Task: estimate the DFT (PBEsol) result for In4NAs3 (Amm2, orthorhombic).
Answer: volume 24.5 Å³/atom

Task: estimate the DFT-LDA result for Mg2Cd4S3Se3 (P3m1, trigonal).
Answer: volume 25.4 Å³/atom

Q: What does DFT (r2SCAN) give for SnSi3 (P-4m2) (+3% uniaxial strain along [100])?
A: The volume is 23.8 Å³/atom.

Q: What does PET-MAD-S 1.6 (machine-learned potential) give for Cs2TiF6 (Fm-3m, cubic)?
A: The volume is 20.1 Å³/atom.
When Cs2TiF6 (P-3m1) is measured, the volume is 18.59 Å³/atom (295 K, diffraction).